First-principles data

DFT (PBEsol) run on Ti5Al2C3 in R-3m, +2% uniaxial strain along [1-100], other dimensions held finished: average nearest-neighbor distance = 2.250 Å, min. C–1NN distance = 2.063 Å, distance from carbon to the furthest atom in its first coordination sphere = 2.204 Å
MACE-MPA-0+D3(BJ) (machine-learned potential) run on PbTi₂SnO₆ in P4/mmm, #123 (remark: without LO-TO splitting) finished: highest phonon wavenumber at q = 0 (without LO–TO splitting) = 670 cm-1
DFT (PBEsol) run on MoAs in I4₁md, #109, (001) in-plane biaxial strain of -1% finished: lattice parameter a = 3.293 Å, c lattice constant = 11.63 Å, ρ = 8.996 g/cm3, average nearest-neighbor distance = 2.523 Å, min. Mo–1NN distance = 2.523 Å, distance from molybdenum to the furthest atom in its first coordination sphere = 2.542 Å
DFT (r2SCAN) run on Y2PF3 in Cmmm, at 4 GPa finished: lattice parameter a = 7.857 Å, b = 8.503 Å, c lattice constant = 4.049 Å, ρ = 3.263 g/cm3, average nearest-neighbor distance = 2.232 Å, min. F–1NN distance = 2.135 Å
PBE+D3(BJ) run on TaWMo₂Se₈ in Cm, #8, ε = +2.25% along [001], all other strain components zero (remark: doubtful) finished: electronic DOS in a window of about ±0.4 eV centered on the Fermi energy = 0.266 states/eV per atom
MACE-MPA-0 (machine-learned potential) run on MnZnTe₂ in Cm, #8 finished: volume = 31 A^3/atom
r2SCAN+D4 run on rock-salt LaS finished: computed bandgap = 0.0 eV; vs measured: band gap = 0 eV (a metal, no gap)
DFT (r2SCAN) run on B1 MgS finished: bulk modulus B0 = 85 GPa; vs measured: bulk modulus = 78.9 GPa (powder, high-pressure equation of state)
WC run on LaMn₂Ag₃ in P6/mmm, #191, cell parameters taken from LaMn₂Ni₃ finished: net spin moment = 1.0 μB per atom
DFT (r2SCAN) run on AuInCr₄Te₈ in F4̄3m, #216 finished: net spin moment = 0.9 μB per atom
DFT (PBEsol) run on Pb₃ZrTi₂O₉ in P4mm, #99, (001) in-plane biaxial strain of -1% finished: electron band mass = 0.81 m0
PET-OMat-S (machine-learned potential) run on MnNiF₄ in Cmmm, #65 finished: frequency of the lowest Γ-point optical mode (negative values denote imaginary frequencies) = 55.79 cm-1
vdW-DF-C09 run on Cd₄S₃Te in P3m1, #156, (0001) in-plane biaxial strain of -2.4% finished: computed bandgap = 0.0 eV
DFT (r2SCAN) run on W₃Hf₂Si₁₀ in C2/m, #12 finished: E_f = -0.3 eV/atom
DFT (PBEsol) run on Nb₂Cr₂CN in P4mm, #99, uniaxially strained by -4.5% along [100] finished: electronic DOS in a window of about ±0.2 eV centered on the Fermi energy = 0.397 states/eV per atom, energy relative to the unstrained structure = 33.31 meV atom⁻¹, uniaxial tensile stress (negative in compression) = -21.97 GPa
r2SCAN+D3(BJ)+SOC run on InP in R3̄m, #166 finished: bulk modulus B0 = 63 GPa; vs measured: InP (zincblende, F-43m): bulk modulus = 71.1 GPa (ultrasonic)
DFT (LDA) run on PtIrGeSi in Pmn21 finished: electronic DOS in a window of about ±0.2 eV centered on the Fermi energy = 0.150 states/eV per atom
DFT (LDA) run on La₂O₂Sb₂Se₃S, free-standing 2D crystal (remark: doubtful) finished: ionisation energy = 5.0 eV
DFT (PBE) run on TiSi in Cmmm, +3% biaxial strain in the (001) plane (remark: doubtful) finished: energy relative to the unstrained structure = 14.49 meV atom⁻¹
rev-vdW-DF2 run on H₂TeO₄ in P2₁2₁2₁, #19 (remark: doubtful) finished: hole effective mass mh* harmonically averaged over directions = 5.166 m0
DFT (PBE) run on δ-NbN (remark: without LO-TO splitting) finished: highest phonon wavenumber at q = 0 (without LO–TO splitting) = 357 cm-1
PET-OMat-S (machine-learned potential) run on HfTaNbZrO₈ in Cmm2, #35 finished: volume = 13 A^3/atom
DFT (PBE) run on CaEuAl₈ in Cmmm, #65 finished: E_f = -0.2 eV/atom
DFT (PBEsol) run on NiAs-type FeSe finished: E_f = -0.1 eV/atom; vs measured: formation enthalpy = -75 kJ/mol (NiAs type, 298 K)
rSCAN run on ScY₂InO₆ in R3, #146 (remark: doubtful: it includes the strain energy of another functional's geometry) finished: E_f = -3.4 eV/atom
DFT (PBEsol) run on Ta2WMoP4 in Pmm2 finished: volume = 15 A^3/atom
SevenNet-0 (machine-learned potential) run on PVO₄ in Cmmm, #65 (remark: not the ground state; without LO-TO splitting) finished: highest phonon wavenumber at q = 0 (without LO–TO splitting) = 859 cm-1
DFT (PBEsol) run on TaNb₃P₄ in P3m1, #156 (remark: doubtful) finished: electronic DOS in a window of about ±0.2 eV centered on the Fermi energy = 0.400 states/eV per atom
HSE06@PBE run on KGe₂Br₅ in I4/mcm, #140, cell parameters taken from KSn₂Br₅ finished: computed bandgap = 3.0 eV
AM05 run on Hf₃Nb₃C₂N₄ in C2/m, #12 (remark: doubtful: it includes the strain energy of another functional's geometry) finished: E_f = -1.4 eV/atom
DFT (PBEsol) run on Ba₈As₄OH₂ in I4/mmm, #139 (remark: doubtful) finished: lattice parameter a = 5.011 Å
SCAN run on HfTi2Si3C6 in P31m (remark: doubtful: it includes the strain energy of another functional's geometry) finished: E_f = -0.2 eV/atom